{"compound": "KGaTe2", "space_group": "I-42d", "method": "GGA-PBEsol", "heat of formation [eV atom⁻¹]": -0.63}
{"compound": "Pt2PdZn4", "space_group": "I4/mmm", "system": "Cd substituting for Zn, 1 in 16", "method": "r²SCAN", "a-axis lattice constant [angstrom]": 6.205, "unit-cell parameter c [angstrom]": 5.701, "mean dopant–neighbour distance over the 12 closest atoms [angstrom]": 2.872, "volumetric strain based on volume per atom [%]": 1.492}
{"compound": "La2AgIr3Ge4", "space_group": "C222", "method": "vdW-DF-C09", "average DOS within approximately ±0.4 eV of the Fermi level [states/eV per atom]": 0.600}
{"compound": "Ir4Rh5Ni", "space_group": "P4/mmm", "method": "GGA-PBEsol", "elastic modulus C33 [GPa]": 472.6, "elastic modulus C44 [GPa]": 229.6, "largest single-site spin moment (m_max) [μB]": 0.000, "Poisson's ratio (Voigt–Reuss–Hill average)": 0.255, "isotropic aggregate V_P [km s⁻¹]": 5.876, "v_t (polycrystal) [km s⁻¹]": 3.369}
{"compound": "LuPd2Si", "space_group": "Pnma", "method": "EV93", "average DOS within approximately ±0.4 eV of the Fermi level [states/eV per atom]": 0.380}
{"compound": "alpha-ferrous molybdate", "space_group": "C2/m", "method": "r²SCAN", "heat of formation [eV atom⁻¹]": -1.91, "lab value": "formation enthalpy = -1060 kJ/mol, or -1.831 eV/atom (298 K, Kubaschewski's thermochemical tables)"}
{"compound": "LuPdAs", "space_group": "P31m", "system": "neutral H interstitial, 27-atom cell", "method": "GGA-PBEsol", "maximum host-atom displacement [angstrom]": 0.270}
{"compound": "Mg3MnO4(100)", "space_group": "I4/mmm", "system": "thickness t = 6.4 Å", "method": "r²SCAN", "remark": "not the ground state", "electron affinity χ [eV]": 1.83}
{"compound": "FePt2Ni", "system": "(100) slab, t ≈ 9 Å, outermost Fe atoms replaced with Co", "method": "r²SCAN", "work function [eV]": 5.04}
{"compound": "Mg2MnAu9", "space_group": "P4/mmm", "system": "neutral antisite Mg on the Au sublattice (Mg_Au) (site 1 of 4), 24-atom host supercell", "method": "GGA-PBEsol", "remark": "doubtful", "average DOS within approximately ±0.4 eV of the Fermi level [states/eV per atom]": 0.361}
{"compound": "SnGe5Si8", "space_group": "Imm2", "system": "C substitutional on Ge (C_Ge) (site 3 of 5), 1/10 substitution", "method": "TM", "remark": "doubtful: it includes the strain energy of another functional's geometry", "substitution energy [eV]": 1.57}
{"compound": "InSnCrF6", "space_group": "P3", "method": "HSE", "calculated bandgap energy [eV]": 3.61}